Computed values

1. EuAlF4Cl in No. 59: PBE+U net moment 1.00 μB/atom
2. Co3NiPt4 in No. 229, cell parameters taken from Co3NiFe4: DFT-PBE net moment 0.68 μB/atom
3. FeGa2Te4 in No. 111, +3% biaxial strain in (001), no Poisson relaxation: DFT-PBEsol (remark: not the ground state) net moment 0.56 μB/atom
4. antiperovskite Mn3GaC in No. 221, opposite spins on successive (111) layers: DFT-PBE net moment 0.00 μB/atom; vs observed: Mn3GaC (Pm-3m): saturation moment per atom 0.6622 μB (powder, in a saturating field, 4.2 K, high-field magnetisation)